{"compound": "BiGaO₃", "space_group": "I4/mcm", "system": "on the lattice of BiAlO3", "method": "PBE", "computed E_g^dir [eV]": 1.683}
{"compound": "rutile titanium dioxide", "space_group": "P4₂/mnm", "system": "-1.2% biaxial strain in the (110) plane", "experimental value": "unstrained TiO2 (P42/mnm): volume = 10.40 Å³/atom (diffraction)", "method": "GFN1-xTB (tight binding)", "average volume per atom [Å3/atom]": 9}
{"compound": "2H-gallium arsenide", "system": "-2.25% uniaxial strain along [11-20]", "experimental value": "GaAs (P63mc): highest zone-centre phonon = 267 cm⁻¹ (nanostructure, Raman scattering at room temperature)", "method": "PET-MAD-S 1.6 (machine-learned potential)", "remark": "without LO-TO splitting", "top zone-centre optical mode [1/cm]": 267}
{"compound": "In₃AlN₄", "space_group": "Cm", "method": "PBEsol", "electron effective mass [m0]": 0.07}
{"compound": "PdNi₇Ge₄Si₄", "space_group": "Pm", "system": "-0.8% uniaxial strain along [001]", "method": "PBEsol", "average volume per atom [Å3/atom]": 13}
{"compound": "CdZn₃O₄", "space_group": "Amm2", "method": "WC", "lowest optical-branch frequency at the BZ center (negative for an imaginary mode) [1/cm]": 49.08}
{"compound": "Ga₄AlN₅", "space_group": "I-4m2", "method": "MS2", "orientationally averaged effective hole mass (harmonic average) [m0]": 0.398}
{"compound": "CoNiB", "space_group": "Ima2", "system": "-1% biaxial strain in the (001) plane", "method": "PBE", "maximum first-shell Ni–neighbour separation r_max [Å]": 2.679, "lattice strain perpendicular to the (001) planes [%]": 0.989}
{"compound": "RbOs2C6", "space_group": "Fd-3m", "system": "on the lattice of RbOs2O6", "method": "PBEsol", "total magnetic moment per atom [μB/atom]": 0.0}
{"compound": "FeCoPtNi", "space_group": "Pmmm", "system": "+2% uniaxial strain along [010], other dimensions held", "method": "PBE", "average DOS within approximately ±0.2 eV of the Fermi level [states/eV per atom]": 0.689, "degree of spin polarisation around E_F [%]": -44.43, "largest single-site spin moment (m_max) [μ_B]": 2.915}
{"compound": "GeNbCSn", "space_group": "Pmm2", "system": "at 4.5 GPa", "method": "PBEsol", "average volume per atom [Å3/atom]": 18}
{"compound": "Sn₄Si₄Te₉S₃", "space_group": "P1", "system": "on the lattice of Sn4Ge4Te9S3", "method": "LDA", "computed VBM–CBM gap [eV]": 0.8}
{"compound": "SnSi₅C₆", "space_group": "P3m1", "method": "r2SCAN", "a [Å]": 3.159, "c-axis length [Å]": 15.59, "ρ [g/cm^3]": 4.081, "⟨d_NN⟩ [Å]": 1.897}
{"compound": "MgZnO₂", "space_group": "R-3m", "method": "PBE", "average volume per atom [Å3/atom]": 10}
{"compound": "Hf₃AuZn₂", "space_group": "P-3m1", "method": "PBEsol", "ΔE_f [eV/atom]": -0.3}
{"compound": "HfTi₃O₈", "space_group": "C222", "method": "SevenNet-0 (machine-learned potential)", "average volume per atom [Å3/atom]": 12}
{"compound": "hexagonal WC", "space_group": "P-6m2", "experimental value": "formation enthalpy = -9.1 kcal/mol (hexagonal)", "method": "PBE", "ΔE_f [eV/atom]": -0.2}
{"compound": "GaAl₂N₃", "space_group": "P3m1", "experimental value": "GaAl2N3 (alloy, P63mc): band gap = 4.87 eV (film, optical transmittance and reflectance)", "method": "PBEsol0", "computed E_g^dir [eV]": 5.008}
{"compound": "KNaMg₂As₂", "space_group": "P4mm", "system": "+1.5% biaxial strain in the (100) plane", "method": "HSE03", "computed E_g^dir [eV]": 1.403}
{"compound": "SnSb", "space_group": "P6/mmm", "system": "at 6 GPa", "experimental value": "SnSb (Fm-3m) at ambient pressure: volume = 28.79 Å³/atom (diffraction)", "method": "PBEsol", "average volume per atom [Å3/atom]": 25}
{"compound": "Be₂Zn₃S₃Se₂", "space_group": "R3m", "system": "-1.5% biaxial strain in the (0001) plane", "method": "PBEsol", "a [Å]": 3.664, "c-axis length [Å]": 46.38, "ρ [g/cm^3]": 4.326, "⟨d_NN⟩ [Å]": 2.249, "shortest S–neighbor distance in the first coordination shell [Å]": 2.201, "maximum first-shell S–neighbour separation r_max [Å]": 2.314}
{"compound": "TaAl₂", "space_group": "Cmmm", "method": "AM05", "average DOS within approximately ±0.2 eV of the Fermi level [states/eV per atom]": 0.460}
{"compound": "In₂GaAlSb₄", "space_group": "P3m1", "system": "-1.2% biaxial strain in the (0001) plane", "method": "PBEsol", "lattice strain perpendicular to the (0001) planes [%]": 0.627}
{"compound": "HfZrS4", "space_group": "P-3m1", "system": "-1.6% uniaxial strain along [1-100]", "method": "PBE+D3(BJ)", "a [Å]": 3.576, "c-axis length [Å]": 11.50, "ρ [g/cm^3]": 5.141, "⟨d_NN⟩ [Å]": 2.533, "shortest Zr–neighbor distance in the first coordination shell [Å]": 2.540, "maximum first-shell Zr–neighbour separation r_max [Å]": 2.552}
{"compound": "Mg₂STe", "space_group": "R3m", "method": "RPBE", "bulk modulus [GPa]": 37}
{"compound": "PbAl₂SnO₆", "space_group": "R32", "system": "at 7.5 GPa", "method": "SevenNet-0 (machine-learned potential)", "average volume per atom [Å3/atom]": 10}
{"compound": "SrCo₂P₂", "space_group": "I4/mmm", "system": "+0.8% uniaxial strain along [001]", "method": "PBE", "total magnetic moment per atom [μB/atom]": 0.1}
{"compound": "bismuth tantalate", "space_group": "P-4m2", "experimental value": "BiTaO4 (phase not stated): band gap = 2.6 eV", "method": "HSE06@PBE", "computed VBM–CBM gap [eV]": 2.5}
{"compound": "TiSnSe₄", "system": "2D form, +4.8% biaxial strain in its plane", "method": "PBE", "remark": "doubtful", "average DOS within approximately ±0.2 eV of the Fermi level [states/eV per atom]": 0.338}
{"compound": "BaCaF₄", "space_group": "P4/mmm", "method": "PBE", "remark": "without LO-TO splitting", "top zone-centre optical mode [1/cm]": 351}
{"compound": "LuScNi12P7", "space_group": "P-6", "method": "PBE", "largest single-site spin moment (m_max) [μ_B]": 0.000}
{"compound": "KSbS₂", "space_group": "C2/c", "system": "+3.38% shear strain between [001] and [010]", "experimental value": "unstrained KSbS2 (C2/c): band gap = 1.67 eV (polycrystal, 300 K, database entry flagged as not calculated)", "method": "HSE06@PBE", "computed E_g^dir [eV]": 2.335}